As measured, MgS (Fm-3m) has a formation enthalpy of -346 kJ/mol (298.15 K). r2SCAN+rVV10 predicts that hexagonal MgS (magnesium sulfide) [P6_3/mmc] has an E_f of -1.63 eV/atom.

r²SCAN gives (NH4)2NaGaF6 [Fm-3m] an E_f of -1.63 eV/atom.

r²SCAN gives Nb2BeBP [P-6m2] a density ρ of 6.33 g/cm3, a ΔE vs. competing phases of 2 meV atom⁻¹, an E_coh per atom of 6.12 eV/atom and a density of states at the Fermi energy of 0.12 per eV per atom.

DFT-LDA gives tetragonal MgBeI4 (magnesium beryllium iodide) [I-4] a magnetic moment of 0.00 μ_B/atom.

GGA-PBEsol gives tsumoite (BiTe) (wavelength: 250, thickness: 10) a solar absorptance of a flat surface of 26 %, a daylight transmittance at a film thickness of 10 nm of 9 %, a spectral width of the hyperbolic region of 0.00 eV and a variation of reflectance R with polarisation at 250 nm of 19 points.

In experiments on InTe (tetragonal, I4/mcm), the density is 6.29 g/cm³. r2SCAN+rVV10 predicts that InTe [C2/m] has a density ρ of 5.68 g/cm3, a ΔE vs. competing phases of 6 meV atom⁻¹ and an E_coh per atom of 3.01 eV/atom.

GGA-PBE gives CsICl2 [R-3m] a theoretical smallest direct gap of 2.48 eV.

Experiment gives Sb2O6S (phase not stated) a density of 4.89 g/cm³ (298 K). r2SCAN+D4 predicts that monoclinic Sb2O6S [C2] has a density ρ of 4.43 g/cm3 and a ΔE vs. competing phases of 18 meV atom⁻¹.

r2SCAN+rVV10 gives RbPtSb [P21/c] an E_f of -0.54 eV/atom.

GGA-PBEsol predicts that Hf2GaSb3 [P-4m2] has a ρ_ph(300 K) along the most conductive axis of 19.73 micro-ohm cm, a ρ_max/ρ_min over crystal directions of 4.69, a ρ_ph(77 K) from Ziman's resistivity formula of 4.82 micro-ohm cm, a temperature coefficient of the phonon-limited resistivity at 300 K of 0.352 % per K, a Drude scattering time τ at 300 K of 11.1 fs and an unscreened plasma energy ħω_p calculated with the PBEsol functional of 4.05 eV.

HSE predicts that SrHI [P4/nmm] has a theoretical smallest direct gap of 4.19 eV.

r2SCAN+rVV10 with independent particles and HSE06's gap, where absorption reaches 1 per μm gives hexagonal SiC [P6_3/mmc] (remark: by direct transitions alone, 0.13 eV above the indirect gap) a photon energy at α = 1 × 10⁴ cm⁻¹ of 1.84 eV.

r²SCAN gives orthorhombic MgTiN2 (magnesium titanium nitride) [Pmmn] (remark: or more) an electron effective mass in the heaviest direction of 50 m_0.

r²SCAN gives monoclinic Hf3NaHF12 [C2/c] a magnetic moment of 0.00 μ_B/atom.

HSE gives rhombohedral CdCN2 [R-3m] a magnetic moment of 0.00 μ_B/atom.

r²SCAN predicts that tetragonal NH4BI4 [I4_1/a] has a density ρ of 3.56 g/cm3 and an E_coh per atom of 2.83 eV/atom.

Boltzmann equation in PET-MAD, on a structure that the potential relaxed and DFT didn't predicts that rhombohedral Cs2KLi3Sb2 (cesium potassium lithium antimonide) [R3m] (temperature: 300) has a coherence fraction κ_C/κ_L at 300 K (MLIP, BTE) of 23 %, a four-phonon scattering fraction for heat-carrying phonons at 300 K (BTE, MLIP) of 14 % and a phonon MFP at 50% of cumulative κ_L at 300 K from the Boltzmann transport equation with an MLIP of 1.9 nm.

When Ga2O3 (C2/m) is measured, the formation enthalpy is -1079 kJ/mol. r²SCAN predicts that orthorhombic Ga2O3 (gallium oxide) [Cmc2_1] has an E_f of -2.06 eV/atom.

When KBH4 (P42/nmc) is measured, the volume is 12.01 Å³/atom (diffraction). r2SCAN+rVV10 gives cubic KBH4 [F-43m] a cell volume per atom of 13.5 Å³/atom.

r²SCAN gives Hg3GaSn2F9 [P-1] a magnetic moment of 0.00 μ_B/atom.

r2SCAN+rVV10 gives tetragonal RbClF2 [I4/mcm] a density ρ of 3.33 g/cm3, a ΔE vs. competing phases of 7 meV atom⁻¹ and an E_coh per atom of 2.82 eV/atom.

r2SCAN, of the electrons alone, at long wavelengths predicts that trigonal Cs2HfF6 (cesium hafnium fluoride) [P-3m1] has a refraction index of 1.494 and a Δn of 0.023.

r2SCAN+rVV10 gives rhombohedral Ag2PtBr6 (silver platinum bromide) [R-3] a density ρ of 6.31 g/cm3, a ΔE vs. competing phases of -41 meV atom⁻¹ and an E_coh per atom of 2.78 eV/atom.

r2SCAN+rVV10 gives monoclinic CdSb7As [Cm] a cell volume per atom of 29.1 Å³/atom.